Calculated properties

Q: What does PBEsol give for Nb2CS MAX phase (space group P63/mmc)?
A: The DOS near E$_{F}$ (about ±0.2 eV) is 0.413 states/eV per atom.

Q: What does PBE give for YBi2FeO6 (space group R3)?
A: The magnetic moment is 0.5 μB/atom.

Task: estimate the B3LYP result for WMoS2Se2 (space group P-6m2) (+0.5% uniaxial strain along [1-100]).
Answer: computed band gap 1.3 eV
In experiments on WMoS2Se2 (alloy, P63/mmc), the optical gap is 1.74 eV (nanostructure, UV-Vis absorbance).

Task: estimate the RPBE result for InGa2AlO6 (space group R3) (remark: doubtful: it includes the strain energy of another functional's geometry).
Answer: ΔH$_{f}$ -1.8 eV/atom

Q: What does HSE06@PBE give for Ga$_{3}$Al$_{2}$As$_{2}$Sb$_{3}$ (space group Imm2)?
A: The computed band gap is 1.0 eV.

Task: estimate the PBE result for FeMnB (space group Fmmm).
Answer: ΔH$_{f}$ -0.3 eV/atom

Q: What does LDA+SOC give for Mo3ReS8 (space group Pm) (+1.6% equibiaxial strain in (001))?
A: The DOS near E$_{F}$ (about ±0.4 eV) is 0.259 states/eV per atom.

Q: What does revPBE give for a sheet of CrFeBr6 (-0.8% biaxial strain in its plane) (remark: not the ground state)?
A: The maximum spin magnetic moment on a single atom is 3.797 Bohr magnetons.